Simulation summary

Sr2SeSO2 in Cc, +3% biaxial strain in the (001) plane by PBE+D4 -> V/N 22.4 Å^3/atom
ordered Li2Si0.5Ge0.5O3 in Cm, monoclinic, -1.2% uniaxial strain along [001] by PET-OMat-S (machine-learned potential) -> V/N 10.5 Å^3/atom
ordered HfGe0.5Si0.5O4 in I-4, tetragonal, -0.8% biaxial strain in the (001) plane by PBEsol -> V/N 9.8 Å^3/atom
CGeO6Pb in P2, monoclinic, at 2.5 GPa by PBE -> V/N 13.7 Å^3/atom
ZnSiN2 in R3m by PET-MAD-S 1.6 (machine-learned potential) -> V/N 10.4 Å^3/atom
C4Hf2WZr in C2/m, monoclinic by PBEsol -> V/N 11.7 Å^3/atom
ordered In0.75Al0.25P0.75As0.25 in P3m1, trigonal, +0.75% uniaxial strain along [0001] by GFN1-xTB (tight binding) -> V/N 25.4 Å^3/atom
CPZr2 in P4/mmm, tetragonal by LDA -> V/N 15.2 Å^3/atom
AgCuAl in P3m1, at 9 GPa by r2SCAN -> V/N 13.8 Å^3/atom
tetragonal Tl-2201, +1.5% uniaxial strain along [110] by PBE -> V/N 16.6 Å^3/atom; vs measured: unstrained Tl2Ba2CuO6 (Cmce): volume 15.87 Å³/atom (diffraction)
CoMnO7V2 in C2, monoclinic, +3% uniaxial strain along [010] by PBEsol -> V/N 11.9 Å^3/atom
MoS5Zr in I4mm, tetragonal, at 6 GPa by GFN1-xTB (tight binding) -> V/N 22.6 Å^3/atom
CHf4N5Nb2 in P-3m1, trigonal by PW91 -> V/N 11.6 Å^3/atom
GeO5SrTi in P21/c, monoclinic, +2.4% biaxial strain in the (001) plane by rigid-ion Morse (force field) (remark: doubtful) -> V/N 13.5 Å^3/atom; vs measured: unstrained GeO5SrTi (P21/c): volume 12.75 Å³/atom (diffraction)
InGa3AlSb5 in Imm2, -1.2% biaxial strain in the (001) plane by MACE-MPA-0 (machine-learned potential) -> V/N 30.6 Å^3/atom
γ-O8P2Zn3, -1% uniaxial strain along [010] by LDA -> V/N 11.6 Å^3/atom; vs measured: unstrained O8P2Zn3 (C2/c): volume 12.80 Å³/atom (diffraction)
TlAlPAs in Pmm2 by BLYP -> V/N 27.7 Å^3/atom
ordered AlP0.5As0.5 in P-4m2, tetragonal by GFN1-xTB (tight binding) -> V/N 21.5 Å^3/atom
CuGaInO4 in R3m, rhombohedral by MACE-MPA-0 (machine-learned potential) -> V/N 12.0 Å^3/atom
hcp magnesium in P63/mmc, hexagonal, +3% biaxial strain in the (10-10) plane by MEAM (force field) -> V/N 24.1 Å^3/atom; vs measured: unstrained Mg (P63/mmc): volume 23.79 Å³/atom (diffraction)
B2SiV5 T2 phase, -1% biaxial strain in the (001) plane by r2SCAN -> V/N 10.9 Å^3/atom; vs measured: unstrained B2SiV5 (I4/mcm): volume 11.38 Å³/atom (diffraction)
HfN3TiZr in Imm2, orthorhombic, -1% biaxial strain in the (001) plane by PET-OMAD-S (machine-learned potential) -> V/N 10.7 Å^3/atom
LaMn2O6Y in P-3m1, trigonal by SevenNet-l3i5 (machine-learned potential) -> V/N 13.8 Å^3/atom
O6Pb2Sn in C2/m, monoclinic by WC -> V/N 12.8 Å^3/atom